Benchmark for Pd2Ga (Pnma)

Volume: measured: 14.43 Å³/atom (295 K, diffraction); 14.54 Å³/atom (diffraction) | calculated: vdW-DF2 16.87 Å³/atom; vdW-DF-cx 14.43 Å³/atom; revPBE 15.33 Å³/atom; B3LYP 15.58 Å³/atom; DFT (r2SCAN) 14.6 Å³/atom; PET-OMat (a learned potential that was trained on PBE), at its own relaxed structure and not DFT's 15.04 Å³/atom; vdW-DF3-opt2 14.69 Å³/atom; DFT (PBEsol) 14.33 Å³/atom; r2SCAN-L 14.96 Å³/atom; HSE06+D3 13.92 Å³/atom; PBE0 14.66 Å³/atom; r2SCAN+D3 14.33 Å³/atom; hybrid DFT (HSE06) 14.65 Å³/atom; MACE-MPA-0 (a learned potential that was trained on PBE), at its own relaxed structure and not DFT's 15.03 Å³/atom
Formation energy: measured: -193 kJ/mol, or -0.667 eV per atom (formation enthalpy, give or take 0.021, by high-temperature direct synthesis calorimetry) | calculated: PET-OMAD-S (machine-learned potential) -0.671 eV/atom; rVV10 -0.575 eV/atom; DFT (LDA) -0.672 eV/atom; BEEF-vdW -0.604 eV/atom; PBE0 -0.815 eV/atom; DFT (r2SCAN) -0.645 eV/atom; DFT (PBEsol) -0.674 eV/atom; DFT (PBE) -0.63 eV/atom; vdW-DF-cx -0.649 eV/atom; optB88-vdW -0.597 eV/atom; hybrid DFT (HSE06) -0.79 eV/atom; revTPSS -0.696 eV/atom; r2SCAN0 -0.808 eV/atom; optB86b-vdW -0.631 eV/atom